Computed values

- Mn3SnAs4O16 (Pm): DFT (r2SCAN) computed band gap on the k-point mesh, which may exceed the true gap (0 if below 0.1 eV) 0.00 eV
- Li₂CrI₆O₁₈ (P3, no. 143): DFT (r2SCAN) magnetic moment 0.07 μB/atom
- Sn₃PO₄F₃ (R3, no. 146): DFT-PBEsol (remark: doubtful: it includes the strain energy of another functional's geometry) enthalpy of formation -2.09 eV per atom
- TiVO4 (P-421m), +1.5% biaxial strain in the (001) plane, other dimensions held: LAK magnetic moment 0.17 μB/atom
- MoSe₂, free-standing 2D crystal: DFT-PBEsol computed lowest direct band-gap energy E_dir 1.449 eV
- In (Im-3m), started as I4/mmm: DFT-PBE (remark: doubtful) average volume per atom 27.5 Å^3/atom; vs lab value: In (I4/mmm): volume = 26.14 Å³/atom (diffraction)
- Cu2GaAlO4 (P-3m1), +3.6% biaxial strain in the (10-10) plane, other dimensions held: MACE-MPA-0 (machine-learned potential) strain energy 32.64 meV/atom, average in-plane stress (tensile positive) 12.13 GPa
- TaV₂ Laves phase (Fd3̄m, no. 227): DFT (LDA) mean density of states in a window of roughly ±0.2 eV centred on E_F 1.290 states/eV per atom